First-principles data

formula, symmetry, system, method, remark, result, experiment
CsInMo₂O₈, P3̄m1, -, r²SCAN, -, average volume per atom 20.2 A^3/atom, -
Pt₆AuAs, Fm3̄m, on the lattice of Pt6AuSb, r²SCAN, without LO-TO splitting, top zone-centre optical mode 173 cm⁻¹, -
Sr₂LaSbO₆, C2/m, -, optB88-vdW, -, formation energy -2.95 eV/atom, -
RbBe₂BO₃F₂, R32, -, HSE, -, calculated VBM–CBM gap 7.73 eV, optical gap = 8.18 eV (UV absorption edge)
La₄Cd₃Ga, R3̄m, on the lattice of La4Zn3Ga, HSEsol+SOC, -, electronic DOS in a window of about ±0.2 eV centered on the Fermi energy 0.940 states/eV per atom, -
BeSeO4, I-4, -, GGA-PBEsol, -, C33 67.31 GPa; C44 28.96 GPa; Voigt-Reuss-Hill Poisson ratio ν_VRH 0.165; polycrystalline P-wave velocity 4.467 km s⁻¹; v_t (polycrystal) 2.830 km s⁻¹; Debye characteristic temperature from elastic data 393.3 K, -
Pb₃Sn₂S₄Se, R3m, -, HISS, -, calculated VBM–CBM gap 0.49 eV, -
Li₃ClI₂, Imm2, "+1.5% biaxial strain in the (001) plane, other dimensions held", GGA-PBEsol, -, ε(0) 5.4, -
high-pressure delta-V₂O₅, -, +4.5% biaxial strain in the (010) plane, PET-OMat-S (machine-learned potential), -, average volume per atom 11.3 A^3/atom, unstrained V2O5 (Pmmn): volume = 12.91 Å³/atom (diffraction)
Ga₃AlBSb₅, Imm2, -, TASK, -, calculated smallest direct gap 0.375 eV, -
YInGa2N4, I-4, -, GGA-PBEsol, -, average volume per atom 13.8 A^3/atom, -
Na4RaP2, R-3m, -3% uniaxial strain along [1-100], N12-SX, -, calculated VBM–CBM gap 1.38 eV, -
ordered Si₀.₇₅Ge₀.₂₅, Fm3̄m, -, HSE, -, formation energy 0.65 eV/atom, -
RuRh₄Al₅, P4/m, -, MACE-MPA-0 (machine-learned potential), -, formation energy -1.04 eV/atom, -
CsNa2ScP2O8, P-3m1, -, GGA-PBEsol, -, calculated smallest direct gap 4.393 eV, -
Cd₂Hg₂ZnSe₅, R3m, +2.4% biaxial strain in the (10-10) plane, DFT-LDA, -, strain energy per atom 6.560 meV per atom; avg. in-plane stress (+ = tension) 1.661 GPa, -
CaNi₃Al₂, P6/mmm, at 2 GPa, SevenNet-l3i5 (machine-learned potential), -, average volume per atom 14.9 A^3/atom, -
Mg₃Au₄Al, P4/mmm, -, mBEEF, -, formation energy -0.70 eV/atom, -
In2B2P3As, P-4m2, -, GGA-PBEsol, -, average volume per atom 18.0 A^3/atom, -
Rb₂CsNbO₄, I4̄2m, -, AM05, -, "relative permittivity ε_r (electronic contribution, averaged over directions) 2.732; zero-frequency electronic refractive index (directional average) 1.653; optical birefringence (extraordinary minus ordinary) -0.036", -
WSe3, Im-3, -, vdW-DF3-opt2, -, calculated VBM–CBM gap 0.00 eV, -
Ca₃PBr₃, Pm3̄m, -1.5% uniaxial strain along [001], r2SCAN+D3(BJ), -, ε(0) 9.9, -
CsSrInBr₆, P312, -, GGA-PBEsol, without LO-TO splitting, top zone-centre optical mode 180 cm⁻¹, -
WNi₃, Pm3̄n, -, MS2, -, electronic DOS in a window of about ±0.2 eV centered on the Fermi energy 0.294 states/eV per atom, -
SnGeO2, P4mm, -, DFT-LDA, -, wavenumber of the lowest-lying optical phonon at the Brillouin zone centre (negative if imaginary) 96.22 cm⁻¹, -
PdPtTe₂, Pmmm, -, LAK, -, electronic DOS in a window of about ±0.2 eV centered on the Fermi energy 0.132 states/eV per atom, -
Mg₂ZnO₃, Immm, +0.8% uniaxial strain along [001], PBEsol on HSE06 bands with spin–orbit coupling, -, direction-averaged μ_e at room temperature 234.2 cm² V⁻¹ s⁻¹; electron mobility μ_e in the loading direction at room temperature 242.1 cm² V⁻¹ s⁻¹; mean electron mobility transverse to the applied stress at room temperature 230.2 cm² V⁻¹ s⁻¹, -
CaAl₂Ga₄, I4/mmm, -, PET-MAD-S 1.6 (machine-learned potential), -, average volume per atom 18.9 A^3/atom, -
Rb3NbSeTe3, R3m, +1.2% biaxial strain in the (0001) plane, r²SCAN, -, average volume per atom 42.8 A^3/atom, -
Au₂RuBr₆, R3̄, -, optB88-vdW, -, total magnetic moment per atom 0.06 μB/atom, -
Cu₄Hg₂SiGeS₈, Pm, -, r²SCAN, -, average volume per atom 19.6 A^3/atom, -
CsKAuSb, P2₁/m, at 2 GPa, RS-DDH, -, calculated smallest direct gap 1.546 eV, -